Computed values

According to GGA-PBEsol, the (110) surface of Lu2BC2 in I4/mmm has a surface energy of 1.36 J/m².
At the r2SCAN+rVV10 level, NaPaO3 in R-3c shows a shear modulus of 49 GPa and a Young's modulus of 129 GPa.
According to r²SCAN, the (11-20) surface of zinc beryllium telluride (ZnBe2Te3) in P63mc has a surface energy of 0.33 J/m².
At the r²SCAN level, cadmium tin phosphide (CdSnP14) in Pnma shows a shear modulus of 17 GPa and a Young's modulus of 42 GPa.
According to r²SCAN, LiNi6RhH10 in Cmmm has an energy of formation of -0.03 eV per atom.
According to Boltzmann equation in the hybrid HSE06, hafnium zirconium oxide (Hf2ZrO3) in P-62m (temperature: 300) (remark: k-mesh untested) has a mean lattice thermal conductivity in HSE06 at 300 K of 25.2 W/(m K), a lattice thermal conductivity in its worst direction at 300 K by the Boltzmann equation in HSE06 of 23.30 W/(m K) and a ratio of the best direction's lattice thermal conductivity to the worst's at 300 K by the Boltzmann equation in HSE06 of 1.12.
According to r²SCAN, TiIr in P4/mmm has an energy of formation of -0.93 eV per atom.
At the r²SCAN level, In5S7 in C2/m shows a plasma frequency along a of 1.43 eV, a plasma frequency along b of 3.50 eV and a plasma frequency along c of 0.50 eV.
At the r²SCAN level, Na8Li(CN2)3(N3)3 in Pm-3m shows a density of 2.07 g/cm³, an energy above competing phases of 21 meV/atom and a cohesive energy of 4.26 eV/atom.
At the r2SCAN+rVV10 level, the (100) surface of potassium gold hydride (KAuH3) in P4/mbm shows a surface energy of 0.31 J/m².
At the r2SCANh level, ordered Hg0.4Zn0.6S in Imm2 shows a calculated band gap of 1.77 eV.
Measurements on Ac2O3 (P-3m1) find a volume of 18.16 Å³/atom (diffraction). According to r²SCAN, actinium oxide (Ac2O3) in P-3m1 has a volume of 18.3 Å³ per atom.
At the r2SCAN+rVV10 level, the Na-Tl-Bi compound Na2TlBi in Fm-3m shows a density of 6.99 g/cm³, an energy above competing phases of -23 meV/atom and a cohesive energy of 2.16 eV/atom.
At the r2SCAN+rVV10 level, Ba2PtIn2As3 in P-6m2 shows an energy of formation of -0.92 eV per atom.
At the HSE level, CaZn2Ti2Ta2O12 in R-3 (remark: without LO-TO splitting) shows a top optical phonon of 777 cm⁻¹.
At the Boltzmann equation in r2SCAN+U, with Cd's mass set to 65.4 level, CdMnFe4O8 in F-43m (temperature: 300, grain: 50, mass of: Cd, mass: 65.4) (remark: without scattering by spins) shows a mean lattice thermal conductivity at 300 K by the Boltzmann equation in r2SCAN+U, with one element's mass changed of 11.81 W/(m K), a lattice thermal conductivity in its best direction at 300 K by the Boltzmann equation in r2SCAN+U, with one element's mass changed of 11.81 W/(m K), a lattice thermal conductivity in its worst direction at 300 K by the Boltzmann equation in r2SCAN+U, with one element's mass changed of 11.81 W/(m K), a ratio of the best direction's lattice thermal conductivity to the worst's at 300 K by the Boltzmann equation in r2SCAN+U, with one element's mass changed of 1.00, a mean lattice thermal conductivity with one isotope of each element at 300 K by the Boltzmann equation in r2SCAN+U, with one element's mass changed of 11.88 W/(m K) and a lattice thermal conductivity along a at 300 K by the Boltzmann equation in r2SCAN+U, with one element's mass changed of 11.81 W/(m K).
At the r²SCAN level, the Ca-Y-Pt-Au compound CaY4PtAu9 in I4mm shows a lowest plasma frequency of any direction of 4.00 eV, a highest plasma frequency of any direction of 4.39 eV, a plasma frequency along a of 4.39 eV, a plasma frequency along b of 4.39 eV, a plasma frequency along c of 4.00 eV and a root-mean-square Fermi velocity of 6.29 10⁵ m/s.
According to an optimally tuned hybrid with spin-orbit coupling, MgHfS3 in R3c has a calculated band gap of 2.93 eV.
At the r²SCAN level, KBa4Be2Ti2B6O18ICl2 in P42nm shows an energy of formation of -2.90 eV per atom.
According to r2SCAN+rVV10, (NO)(B2F7) in P1 has a density of 2.42 g/cm³ and a cohesive energy of 4.81 eV/atom.
At the r²SCAN level, actinium magnesium silicide (AcMg2Si2) in P4/mmm shows an energy of formation of -0.48 eV per atom.
According to r2SCAN+U, the (112) surface of copper vanadium oxide (Cu3VO4) in I-42m has a surface energy of 0.48 J/m².
According to r²SCAN, nickel aluminum silicide (NiAlSi) in Ima2 has a net moment of 0.00 μB per atom.
At the G0W0 from r2SCAN (with r2SCAN's spin-orbit coupling added) level, CaNbO2N in Pmc21 shows a calculated least direct gap by G0W0 with spin-orbit coupling of 2.97 eV and a calculated excess of the least direct gap over the band gap by G0W0 with spin-orbit coupling of 0.00 eV.